Calculated properties

With PBE, we obtain for T′-La2O4Pd a shear modulus G of 46 GPa and a modulus of elasticity of 124 GPa.

With r²SCAN+rVV10, we obtain for cinnabar-type HgSe (space group P3121) a shear modulus G of 14 GPa and a modulus of elasticity of 36 GPa. Experiment gives HgSe (F-43m) a shear modulus of 14.8 GPa (isotropic average of measured elastic constants).

Calculations on Na2MoO4 (space group Cmcm) with r2SCAN yield a shear modulus G of 19.8 GPa and a modulus of elasticity of 51 GPa.

Calculations on orthorhombic B2TaW3 (space group Fmm2) with r2SCAN yield a shear modulus G of 186.2 GPa and a modulus of elasticity of 469 GPa.

Calculations on orthorhombic B4CrZr (space group Cmmm) (spin-restricted) with PBE yield a shear modulus G of 207 GPa and a modulus of elasticity of 488 GPa.

Calculations on orthorhombic Ag2BaInPd2 (space group Cmmm) with r2SCAN yield a shear modulus G of 27 GPa and a modulus of elasticity of 71 GPa.

With r2SCAN, we obtain for SrCd2As2 (space group P-3m1) a shear modulus G of 32 GPa and a modulus of elasticity of 79 GPa.

Calculations on palladinite (palladium monoxide) with r2SCAN yield a shear modulus G of 36 GPa and a modulus of elasticity of 102 GPa.

With r²SCAN+rVV10, we obtain for rhombohedral ordered Cs1.5Rb0.5O (space group R-3m) a shear modulus G of 6 GPa and a modulus of elasticity of 16 GPa.

With r2SCAN, we obtain for W2MoN2 (space group R-3m) a shear modulus G of 179.4 GPa and a modulus of elasticity of 463 GPa.

Calculations on gamma-selenium(IV) oxide (space group Pmc21) with r²SCAN+rVV10 yield a shear modulus G of 17 GPa and a modulus of elasticity of 44 GPa.

With r2SCAN, we obtain for orthorhombic Pd2Tl (space group Pnma) a shear modulus G of 29 GPa and a modulus of elasticity of 82 GPa.

Calculations on AlB2-type tantalum diboride (space group P6/mmm) with PBE yield a shear modulus G of 195.8 GPa and a modulus of elasticity of 484 GPa. When it is measured, the shear modulus is 228 GPa (powder) and the Young's modulus is 550 GPa.

With r2SCAN, we obtain for orthorhombic B6Cr2ScTi (space group Amm2) (spin-restricted) a shear modulus G of 230 GPa and a modulus of elasticity of 532 GPa.

With r2SCAN, we obtain for orthorhombic Au8InPt (space group Cmmm) a shear modulus G of 25 GPa and a modulus of elasticity of 72 GPa.

With r²SCAN+rVV10, we obtain for scheelite-type zirconium orthogermanate a shear modulus G of 100 GPa and a modulus of elasticity of 262 GPa.